Computed values

With PET-OMat (a learned potential that was trained on PBE), at its own relaxed structure and not DFT's, we obtain for cubic PrH2 a volume of 14 Å³ per atom. Experimentally, PrH2 (Fm-3m) has a volume of 13.99 Å³/atom (diffraction).
Calculations on α-P4S3 with vdW-DF-cx yield a volume of 23 Å³ per atom. Measurements on P4S3 (Pnma) find a volume of 24.29 Å³/atom (diffraction).
Calculations on cubic InAs [#216] with HSE06 hybrid DFT yield a volume of 28 Å³ per atom. In the lab, it shows a volume of 27.79 Å³/atom (diffraction).
Calculations on C15 ZrCr2 with r2SCAN+rVV10 yield a volume of 16 Å³ per atom. As measured, it has a volume of 15.65 Å³/atom (diffraction).
With AM05, we obtain for HoVO4 [#141] a volume of 13 Å³ per atom. In experiments on it, the volume is 12.98 Å³/atom (diffraction).
With rev-vdW-DF2, we obtain for cotunnite-type SnCl2 [#62] a volume of 26 Å³ per atom. When it is measured, the volume is 26.49 Å³/atom (diffraction).
Calculations on 7M weberite Ca2Ta2O7 with r2SCAN+D4 yield a volume of 13 Å³ per atom. When Ca2Ta2O7 (Fd-3m) is measured, the volume is 12.67 Å³/atom (diffraction).
With AM05, we obtain for AlB2-type CrB2 a volume of 7 Å³ per atom. In the lab, it shows a volume of 7.82 Å³/atom (diffraction).
Calculations on CaZn2P2 [#164] with optB86b-vdW yield a volume of 19 Å³ per atom. Measurements on it find a volume of 19.31 Å³/atom (diffraction).
Calculations on zero-dimensional perovskite Cs4PbBr6 [R-3c] with DFT-LDA yield a volume of 39 Å³ per atom. Experiment gives it a volume of 42.74 Å³/atom (293 K, diffraction).
Calculations on cubic CaTiO3 [#221] with SCAN yield a volume of 11 Å³ per atom. As measured, CaTiO3 (Pnma) has a volume of 11.17 Å³/atom (298 K, diffraction).
Calculations on CuN3 [I41/a] with RPBE yield a volume of 30 Å³ per atom.
Calculations on As2O5 [P212121] with HSE06 hybrid DFT yield a volume of 12 Å³ per atom. Measurements on it find a volume of 12.07 Å³/atom (diffraction).
With optB86b-vdW, we obtain for rock-salt TiC [Fm-3m] a volume of 10 Å³ per atom. Experimentally, TiC (Fm-3m) has a volume of 10.13 Å³/atom (diffraction).
With optB88-vdW, we obtain for corundum-type Ti2O3 a volume of 10 Å³ per atom. As measured, Ti2O3 (R-3c) has a volume of 10.44 Å³/atom (diffraction).
Calculations on LiYF4 [#88] with PBE0 yield a volume of 12 Å³ per atom. Measurements on it find a volume of 11.93 Å³/atom (diffraction).
With r2SCAN+U, we obtain for CePO4 [#14] a volume of 13 Å³ per atom. As measured, it has a volume of 12.48 Å³/atom (diffraction).
With DFT (PBE), we obtain for stibnite Sb2S3 [Pnma] a volume of 27 Å³ per atom. Experiment gives it a volume of 24.25 Å³/atom (diffraction).
With r2SCAN meta-GGA, we obtain for L12 TiRh3 a volume of 14 Å³ per atom. When TiRh3 (Pm-3m) is measured, the volume is 13.96 Å³/atom (diffraction).
With r2SCANh, we obtain for Ta4AlC3 MAX phase a volume of 13 Å³ per atom. In experiments on Ta4AlC3 (P63/mmc), the volume is 12.64 Å³/atom (293 K, diffraction).
Calculations on monoclinic GaTe [#12] with r2SCAN+D4 yield a volume of 31 Å³ per atom. When it is measured, the volume is 29.94 Å³/atom (diffraction).
Calculations on Li2SiO3 [#36] with rev-vdW-DF2 yield a volume of 10 Å³ per atom. Experimentally, it has a volume of 9.84 Å³/atom (diffraction).
With PBE+D3, we obtain for LiBaB9O15 [#167] a volume of 12 Å³ per atom. Experiment gives it a volume of 11.43 Å³/atom (diffraction).
Calculations on LaAl [Cmcm] with RPBE yield a volume of 27 Å³ per atom.
Calculations on Hg3AsS4Cl [#186] with vdW-DF3-opt2 yield a volume of 24 Å³ per atom.
With r2SCAN0, we obtain for theta-Fe4Al13 a volume of 15 Å³ per atom.
With vdW-DF3-opt2, we obtain for α-Ta5Si3 [#140] a volume of 16 Å³ per atom. In the lab, Ta5Si3 (I4/mcm) shows a volume of 15.76 Å³/atom (diffraction).
With r2SCAN meta-GGA, we obtain for Na2CdGe2S6 [Cc] a volume of 24 Å³ per atom. When it is measured, the volume is 23.93 Å³/atom (293 K, diffraction).
Calculations on CsSc(SeO3)2 [#62] with B3LYP (remark: it relaxed far from the starting structure) yield a volume of 19 Å³ per atom. In the lab, it shows a volume of 17.12 Å³/atom (298 K, diffraction).
Calculations on KZn4(BO3)3 [#13] with optB86b-vdW yield a volume of 13 Å³ per atom. Measurements on KZn4(BO3)3 (P2/c) find a volume of 12.70 Å³/atom (diffraction).
Calculations on MnPd [#221] with r2SCANh yield a volume of 15 Å³ per atom. Experimentally, it has a volume of 15.63 Å³/atom (diffraction).
With rev-vdW-DF2, we obtain for monoclinic WO2 [P21/c] a volume of 11 Å³ per atom. Measurements on it find a volume of 11.09 Å³/atom (diffraction).